MgZnO2 (Cm) by SevenNet-0 (machine-learned potential) → average volume per atom 12.3 Å3/atom
Ruddlesden-Popper Sr$_2$TiO$_4$, at 15 GPa by PET-OMAD-S (machine-learned potential) (remark: without LO-TO splitting) → highest phonon wavenumber at q = 0 (without LO–TO splitting) 657 cm^-1 [measured: Sr2TiO4 (I4/mmm) at ambient pressure: highest zone-centre phonon = 578 cm⁻¹ (powder, Raman)]